* Se10O19 (space group Pmc2_1, #26): r²SCAN+rVV10 formation energy -0.70 eV per atom
* Ba2(PO4)Br (space group Pbcm): r²SCAN+rVV10 formation energy -3.09 eV per atom
* InSc3N2 (space group P6_3/mmc, #194): r2SCAN formation energy -1.64 eV per atom
* Sn3Ge19Si4 (space group C2, #5): r²SCAN+rVV10 formation energy 0.03 eV per atom
* MnZrGe (space group P6_3mc, #186): r2SCAN formation energy -0.50 eV per atom
* Heusler Co2MnSi (space group Fm-3m): r2SCAN formation energy -0.49 eV per atom [lab value: formation enthalpy -169.6 kJ/mol (powder, 298 K, high-temperature direct synthesis calorimetry)]
* Bi12RhTa2IO28 (space group P1): HSE06 formation energy -1.30 eV per atom
* NaHf4Zr2Al6C9Bi2 (space group P-3m1): r2SCAN formation energy -0.61 eV per atom
* InTi2N (space group P-3m1, #164): r2SCAN formation energy -1.13 eV per atom
* Zr28Ti8In8Pb5SnC20Bi6Te (space group Cm, #8): PBEsol formation energy -0.71 eV per atom
* SrNdCu4 (space group C2/m): r2SCAN formation energy -0.11 eV per atom
* SnCo16Si15 (space group R3, #146): r2SCAN formation energy -0.40 eV per atom